1. CaRh2Ge2 (P4/nmm): r²SCAN+SOC (remark: doubtful: it includes the strain energy of another functional's geometry) formation energy -0.8 eV per atom
2. CaPtAl (P4/nmm): r²SCAN formation energy -1.0 eV per atom
3. BaSr3RhAu (Pmm2): PET-OMat-S (machine-learned potential) formation energy -0.3 eV per atom
4. YZnRhGe2 (I-4m2): AM05 (remark: doubtful: it includes the strain energy of another functional's geometry) formation energy -0.7 eV per atom
5. AuCuF6 (R-3): PET-MAD-S 1.6+D3(BJ) (machine-learned potential) formation energy -1.3 eV per atom
6. Ag3Hg2In3Se8 (P-4): PET-MAD-S 1.6 (machine-learned potential) formation energy -0.5 eV per atom
7. WO3 (Cc): N12 (remark: doubtful) formation energy -2.1 eV per atom; vs observed: WO3 (P21/c): formation enthalpy = -842.9 kJ/mol, or -2.184 eV/atom
8. TaNb3Fe4Co4Ga4 (P-43m): GGA-PBEsol formation energy -0.3 eV per atom
9. Np4SO3 (Pm-3m): SevenNet-l3i5 (machine-learned potential) formation energy -1.5 eV per atom
10. Hf5RhSb2 (I4/mcm): PET-MAD-S 1.6 (machine-learned potential) formation energy -0.6 eV per atom
11. LaTi2Ga4 (I4/mmm): PET-MAD-S 1.6 (machine-learned potential) formation energy -0.6 eV per atom
12. ZrNb2V3Ir2 (C2): LDA (remark: doubtful: it includes the strain energy of another functional's geometry) formation energy -0.4 eV per atom
13. K3RbCd2Cl4Br4 (Amm2): vdW-DF-cx (remark: doubtful: it includes the strain energy of another functional's geometry) formation energy -1.8 eV per atom
14. Sc3Ir2Cu (Cmmm): HSE (remark: doubtful: it includes the strain energy of another functional's geometry) formation energy -0.9 eV per atom
15. Ni8P (I4/mmm): GGA-PBEsol formation energy -0.2 eV per atom
16. SrCaMg2Zn2Ge4 (C222): OFR2 (remark: doubtful: it includes the strain energy of another functional's geometry) formation energy -0.4 eV per atom
17. Hf5SnSb2 (I4/mcm): HSE (remark: doubtful: it includes the strain energy of another functional's geometry) formation energy -0.5 eV per atom
18. SrNi4O8 (R-3m): rMS-RPBEl (remark: doubtful: it includes the strain energy of another functional's geometry) formation energy -1.1 eV per atom
19. Ru2Ni3AlSi4 (Cmmm): revTPSS (remark: doubtful: it includes the strain energy of another functional's geometry) formation energy -0.6 eV per atom
20. La3BiO3 (C2/m): r²SCAN formation energy -3.1 eV per atom
21. HfLi2Au2Hg (Cm): r²SCAN formation energy -0.3 eV per atom
22. Hf3Zr2MnGaSb2 (Amm2): vdW-DF2 formation energy -0.2 eV per atom
23. Cs2AgAuF6 (I4/mmm): OFR2 (remark: doubtful: it includes the strain energy of another functional's geometry) formation energy -1.8 eV per atom
24. Hf2ZrTiO2 (C2/m): GGA-PBEsol formation energy -1.8 eV per atom
25. LaBi3In4O12 (Pm): r²SCAN formation energy -1.9 eV per atom
26. Ca3Ag7Zn2 (R-3m): HSE (remark: doubtful: it includes the strain energy of another functional's geometry) formation energy -0.2 eV per atom
27. LaY5As6 (C2/m): WC (remark: doubtful: it includes the strain energy of another functional's geometry) formation energy -1.6 eV per atom
28. SrAuP (P213): GGA-PBEsol formation energy -0.9 eV per atom
29. ZrNb2C2 (Immm): HSE (remark: doubtful: it includes the strain energy of another functional's geometry) formation energy -0.8 eV per atom
30. MnRuBi3P (Pm): r²SCAN (remark: not the ground state) formation energy 0.0 eV per atom
31. CuSn2As3 (Cc): optPBE-vdW (remark: doubtful: it includes the strain energy of another functional's geometry) formation energy 0.0 eV per atom
32. Li3BiO4 (I-43m): LDA (remark: doubtful: it includes the strain energy of another functional's geometry) formation energy -1.7 eV per atom